When Ca4Zn3HgAs4 [#1] is calculated with MACE-MPA-0 (machine-learned potential), the mean atomic volume is 24 Å3/atom. We ran PBEsol on HfPtGe [#186] and found that its N(E) within ~0.2 eV of E_F is 0.243 states/eV per atom, its G_VRH is 64.66 GPa, its Young's modulus (Voigt–Reuss–Hill average) is 170.7 GPa, its relative energy E_rel (reference: F-43m structure) is 63.06 meV/atom, its Poisson's ratio (Voigt–Reuss–Hill average) is 0.320 and its longitudinal wave speed c_L in a polycrystal is 4.137 km/s. When Ta3Nb2Mo [#65] is calculated with TM, the calculated band-gap energy is 0.0 eV. We ran PBEsol on La2PTe [#166] and found that its mean atomic volume is 30 Å3/atom. When Fe3PdP [#221] is calculated with SCAN, the net spin moment is 1.7 μB per atom. When Sr2GeO4 [#139] ((001) in-plane biaxial strain of +1%) is calculated with r2SCAN, the ε(0) is 18. When Cd3BeS2Te2 [#160] is calculated with M08-SO, the calculated band-gap energy is 2.4 eV. When Li2HfI6 [R-3] is calculated with LDA, the formation energy per atom is -1.6 eV atom⁻¹. When ordered Sn0.5Si0.5O2 [#82] ((001) in-plane biaxial strain of +3%) is calculated with PBEsol+D3(BJ), the calculated band-gap energy is 3.7 eV. We ran HSE06 on Mo2WB6 [R-3m] and found that its mean atomic volume is 9 Å3/atom. When rock-salt PbTe [Fm-3m] (+2.4% uniaxial strain along [111]) is calculated with HSE06 (remark: without LO-TO splitting), the top zone-centre optical mode is 23 cm⁻¹. In experiments on unstrained PbTe (rock salt, Fm-3m), the highest zone-centre phonon is 18 cm⁻¹ (5 K, optical spectroscopy). When SrAgZnGa2 [#119] is calculated with HSE06, the calculated band-gap energy is 0.0 eV. We ran PET-OMat-S (machine-learned potential) on HfMo5Ga2 [#115] (remark: without LO-TO splitting) and found that its top zone-centre optical mode is 281 cm⁻¹. When Si3C [Imm2] is calculated with PBEsol, the N(E) within ~0.2 eV of E_F is 0.190 states/eV per atom. When LaInSi2 [#164] is calculated with HSE06, the bulk modulus K is 70 GPa. When In5P3AsSb [#8] is calculated with HSE06, the calculated band-gap energy is 0.6 eV. When Mn6Al2GaSi3 [#71] is calculated with HSE06 (remark: doubtful: it relaxed to a cell whose proportions differ from the given one's by over 8%), the N(E) within ~0.4 eV of E_F is 0.446 states/eV per atom, the spin polarization near the Fermi level is -37.21 %, the highest spin moment of any atom is 4.002 Bohr magnetons and the mixing enthalpy with respect to I4/mmm Mn2AlSi and I4/mmm Mn2GaSi is 0.064 meV/atom. When CuCdAlS3 [#8] ((001) in-plane biaxial strain of -1%) is calculated with PBEsol, the mean atomic volume is 20 Å3/atom. When SnB2TiS6 [R-3] (+1% biaxial strain in the (0001) plane, other dimensions held) is calculated with LDA, the E(ε) − E(0) is 1.589 meV/atom and the mean in-plane stress σ_∥ (positive = tensile) is 1.683 GPa. When ottemannite (Sn2S3) (+1.5% strain applied along the [010] axis) is calculated with PET-MAD-S 1.6 (machine-learned potential), the lowest zone-center optical phonon frequency (negative if imaginary) is 29.75 cm⁻¹. When Fe3ZnC [#221] is calculated with HISS, the N(E) within ~0.4 eV of E_F is 0.277 states/eV per atom, the spin polarization near the Fermi level is -57.65 % and the highest spin moment of any atom is 2.984 Bohr magnetons. When ZrTiSi [P-62m] is calculated with SCAN, the N(E) within ~0.2 eV of E_F is 0.611 states/eV per atom. We ran WC on Na2MoOF5 [#107] and found that its mean atomic volume is 15 Å3/atom. When CaMn2P2 [#164] is calculated with SevenNet-l3i5 (machine-learned potential) (remark: without LO-TO splitting), the top zone-centre optical mode is 355 cm⁻¹. When MgGeAs2 [#33] is calculated with r2SCAN, the formation energy per atom is -0.4 eV atom⁻¹. We ran r2SCAN on Mg8Cu2AlZn [#89] (+0.5% strain applied along the [001] axis) (remark: without LO-TO splitting) and found that its top zone-centre optical mode is 310 cm⁻¹. We ran BEEF-vdW on S [#12] and found that its mean atomic volume is 29 Å3/atom. In the lab, S (Fddd) shows a volume of 25.76 Å³/atom (298 K, diffraction). We ran PBEsol on Cu2In4SbPTe4 [C222] and found that its mean atomic volume is 30 Å3/atom. We ran G0W0+BSE on ordered MgS0.5Se0.5 [#166] and found that its 589 nm refractive index with excitonic contributions included is 2.565. When Mg3Zn3S2Se2Te2 [C2] is calculated with r2SCAN+SOC, the mean atomic volume is 25 Å3/atom. When ZrGe2O6 [#162] (shear strain of +6.75% between the [11-20] and [0001] directions) is calculated with HSE06+BSE, the exciton binding energy (lowest direct state) is 0.543 eV, the energy of the first bright exciton is 4.793 eV and the 589 nm refractive index with excitonic contributions included is 2.144. We ran r2SCAN+rVV10 on HfZrS3Te [#156] and found that its ρ_calc is 5.510 g/cm3, its mean NN distance is 2.609 Å, its lattice parameter a is 3.721 Å, its c-axis length is 12.40 Å and its avg. NN distance at the Zr site (3 neighbors) is 2.533 Å.